DFT results

According to GFN1-xTB (tight binding), anatase TiO2 (space group I4_1/amd) (-3% biaxial strain in the (001) plane) has a volume of 10.1 Å³/atom. In experiments on unstrained TiO2 (I41/amd), the volume is 12.01 Å³/atom (diffraction).
At the PBEsol level, CaSeO3 (space group P2_1/c) (remark: doubtful) shows a hole mass (harmonic mean over directions) of 3.441 m_e.
At the r2SCAN level, Fe5BGe2 (space group I4/mcm) shows a theoretical band gap of 0.00 eV.
According to DD-RSH-CAM+SOC, Sb2Se2Te (space group R-3m) has a theoretical smallest direct gap of 0.524 eV.